First-principles data

We ran PBE on Ga2AlPAs2 [I-4m2] (+3% biaxial strain in the (001) plane) (remark: doubtful) and found that its static ε$_{r}$ is 14.9.
We ran LDA on HfZrCrN$_{3}$ [No. 156] and found that its net magnetization is 0.33 μ_B/atom.
We ran PBE on Co$_{10}$NiPd [No. 156] and found that its formation enthalpy is 0.04 eV per atom.
We ran PBE on thortveitite-type manganese(II) pyrophosphate (biaxially strained by +1% in the (100) plane) and found that its maximum local spin moment is 4.513 μB.
We ran PET-OMat-S (machine-learned potential) on W$_{2}$MoO$_{9}$ [No. 123] and found that its K$_{0}$ is 211 GPa.
We ran RPBE on Hg$_{2}$AsI [No. 160] (remark: doubtful: it relaxed to a cell whose proportions differ from the given one's by over 8%) and found that its V/N is 42.6 Å^3/atom.
We ran PBEsol on a nanosheet of ScSbSTe$_{2}$ and found that its ionization potential is 5.01 eV.
When PdNi2 [C2/c] (+1.6% biaxial strain in the (010) plane) is calculated with PBEsol, the lattice constant a is 4.524 angstrom, the b-axis lattice constant is 7.579 angstrom, the c-axis length is 4.530 angstrom, the ρ$_{calc}$ is 10.19 g/cm³, the average distance from each atom to its closest neighbor is 2.476 angstrom and the shortest Ni nearest-neighbour distance is 2.460 angstrom.
When Sr$_{2}$HfTiO$_{6}$ [No. 123] (biaxially strained by -1% in the (001) plane) is calculated with PET-OMAD-S (machine-learned potential), the strain energy E$_{s}$ is 3.220 meV/atom and the mean biaxial stress (tension positive) is -4.123 GPa.
When ZrCo$_{4}$Al$_{8}$ [No. 139] is calculated with PBEsol, the V/N is 13.6 Å^3/atom.
When zinc silicon nitride [No. 156] is calculated with PBE (remark: doubtful), the static ε$_{r}$ is 11.0.
When hexagonal Ge2Sb2Te5 [P-3m1] is calculated with HSE06, the computed min. direct gap is 0.473 eV. Experimentally, it has an optical gap of 0.5 eV (hexagonal).
We ran PBE+U on chromium(III) borate [No. 167] and found that its formation enthalpy is -2.62 eV per atom.
When alpha-lithium aluminum oxide (biaxially strained by +0.75% in the (0001) plane) is calculated with PBEsol+D3(BJ), the V/N is 8.1 Å^3/atom. When unstrained LiAlO2 (P41212) is measured, the volume is 10.43 Å³/atom (345 K, diffraction).
When PrMn$_{2}$ZnP$_{3}$ [No. 63] is calculated with PBE, the lattice constant a is 4.021 angstrom, the b-axis lattice constant is 6.932 angstrom and the c-axis length is 19.86 angstrom.
When LiNbO3-type magnesium metastannate (under 5 GPa pressure) is calculated with r2SCAN, the lattice constant a is 5.195 angstrom, the c-axis length is 13.89 angstrom, the ρ$_{calc}$ is 5.860 g/cm³ and the average distance from each atom to its closest neighbor is 2.014 angstrom.